When GaLiPdPt (No. 99) is calculated with r²SCAN+SOC, the formation energy per atom is -0.62 eV per atom. We ran N12 on CFN (I4mm) and found that its calculated band gap is 6.18 eV. We ran BEEF-vdW on Zr₆SiAs₂ (No. 189) and found that its volume per atom is 20.0 Å^3/atom. We ran PET-OMat-S (machine-learned potential) on Sn₃NiEu (No. 107) (-0.8% biaxial strain in the (001) plane) and found that its E(ε) − E(0) is 1.130 meV per atom and its average in-plane stress (σ_xx + σ_yy)/2 (tensile > 0) is -0.892 GPa. When TiIr₄Ta₃ (No. 123) is calculated with MACE-MPA-0 (machine-learned potential), the lowest q = 0 optical phonon frequency ν_opt (minus sign if imaginary) is 45.69 cm^-1. We ran PBEsol on HfSb (Cmcm) and found that its volume per atom is 22.2 Å^3/atom. When Nb₄TaHfB₈ (No. 12) (+0.75% biaxial strain in the (001) plane) is calculated with r2SCAN, the volume per atom is 10.7 Å^3/atom. We ran r2SCAN on InNiPdMg (No. 216) and found that its electronic density of states near the Fermi level (within about 0.2 eV) is 0.480 states/eV per atom, its mean magnitude of the group velocity on the Fermi surface is 7.348 10⁵ m/s, its G_VRH is 34.00 GPa, its Young's modulus (Voigt–Reuss–Hill average) is 93.33 GPa, its elastic stiffness c11 is 135.1 GPa and its elastic stiffness c12 is 115.4 GPa. We ran HSE06 on MgSnS2 (P4/nmm) and found that its R at 589 nm is 35.79 %, its index of refraction at 589 nm is 3.947, its index of refraction at 193 nm is 2.307 and its extinction coefficient κ (λ = 193 nm) is 1.742. We ran r2SCAN on ordered Zn₂Si₀.₅Ge₀.₅O₄ (No. 12) (remark: doubtful) and found that its directionally averaged hole effective mass (harmonic mean) is 2.549 m0. We ran rVV10 on thiourea (CH4N2S) (Pnma) (at 1.5 GPa) (remark: without LO-TO splitting) and found that its highest optical phonon frequency at Γ is 3419 cm^-1. Measurements on CH4N2S (Pnma) at ambient pressure find a highest zone-centre phonon of 3377 cm⁻¹ (powder, FTIR transmission). We ran r²SCAN-L on FeMnRb₂C₆N₆ (No. 225) (+1% uniaxial strain along [111]) and found that its total magnetic moment per atom is 0.06 μB per atom. We ran r2SCAN on HfAg3 (P4/nmm) (on the lattice of TiAg3) and found that its electronic density of states near the Fermi level (within about 0.2 eV) is 0.367 states/eV per atom. When V3Co2Ga3 (P-62m) is calculated with PET-OMat-S (machine-learned potential), the bulk modulus B_0 is 163 GPa. We ran r2SCAN on calcite-type InBO₃ (-2% uniaxial strain along [1-100]) and found that its mean lateral strain ε_lat is 0.733 %. We ran MACE-MPA-0 (machine-learned potential) on ScZn₂PN₄ (No. 82) (on the lattice of Zn2GaPN4) and found that its G_VRH is 62.07 GPa, its Young's modulus (Voigt–Reuss–Hill average) is 167.9 GPa, its elastic stiffness c11 is 260.2 GPa, its elastic stiffness c12 is 152.6 GPa, its elastic stiffness c13 is 167.9 GPa and its elastic stiffness c33 is 213.3 GPa. When MgHgZn2TeSe3 (Cc) is calculated with PET-OMAD-S+D3(BJ) (machine-learned potential), the formation energy per atom is -0.54 eV per atom. We ran HSE06 on Fe₃As (No. 221) and found that its bulk modulus B_0 is 139 GPa. When Mg₆W (No. 225) is calculated with r2SCAN, the Hill-averaged Poisson ratio is 0.284, the polycrystalline longitudinal elastic wave velocity v_l is 5.160 km/s, the shear sound speed (polycrystalline) is 2.833 km/s and the elastic Debye temperature θ_D is 337.0 K. We ran vdW-DF2 on AlHf₂N (No. 160) and found that its electronic density of states near the Fermi level (within about 0.2 eV) is 0.391 states/eV per atom and its mean magnitude of the group velocity on the Fermi surface is 4.736 10⁵ m/s. When BaPtCdGa2 (I-4m2) is calculated with r²SCAN-L, the electronic density of states near the Fermi level (within about 0.2 eV) is 0.640 states/eV per atom. We ran HSE06 on β-PbO (+1.2% biaxial strain in the (100) plane) and found that its calculated band gap is 2.97 eV. Experiment gives unstrained PbO (β-PbO massicot, orthorhombic, Pbcm) a band gap of 2.7 eV. We ran r²SCAN+D3(BJ) on MnBaAs (No. 129) and found that its total magnetic moment per atom is 0.94 μB per atom. When In₃PAsSb (No. 6) (-3.6% uniaxial strain along [100]) is calculated with B1WC (remark: doubtful), the absorption edge at α = 10 μm⁻¹ is 1.933 eV, the R at 589 nm is 36.66 %, the index of refraction at 589 nm is 3.942, the extinction coefficient κ (λ = 589 nm) is 0.686, the index of refraction at 193 nm is 1.206 and the extinction coefficient κ (λ = 193 nm) is 2.502. When RuNi3Cu4 (Cmm2) (+3.38% shear strain between [010] and [100]) is calculated with HSE06, the total magnetic moment per atom is 0.51 μB per atom. When IrSi4O10 (P4/ncc) is calculated with rVV10 (remark: without LO-TO splitting), the highest optical phonon frequency at Γ is 1223 cm^-1. We ran LDA on 1T-HfTe₂ (-0.8% uniaxial strain along [11-20]) and found that its volume per atom is 27.7 Å^3/atom. We ran MACE-MPA-0 (machine-learned potential) on In₂Co (No. 70) (+1.5% uniaxial strain along [001]) and found that its volume per atom is 18.6 Å^3/atom. Experimentally, unstrained In2Co (Fddd) has a volume of 18.46 Å³/atom (diffraction). When WMn₃O₆ (No. 148) (-1% uniaxial strain along [11-20]) is calculated with TASK (remark: not the ground state), the total magnetic moment per atom is 1.50 μB per atom. We ran r2SCAN on Mo₃Cr₄ (No. 12) (+1.5% biaxial strain in the (001) plane) and found that its a is 9.082 Å, its b lattice parameter is 4.271 Å, its unit-cell parameter c is 4.901 Å, its crystal density is 8.704 g/cc, its avg. NN distance r_NN is 2.555 Å and its minimum first-shell distance around Mo is 2.590 Å. We ran PBEsol on MnHf₂ (No. 12) (remark: without LO-TO splitting) and found that its highest optical phonon frequency at Γ is 254 cm^-1. We ran HSE06 on Zn₃Be₃S₄Te₂ (No. 156) and found that its calculated E_g^dir is 2.357 eV.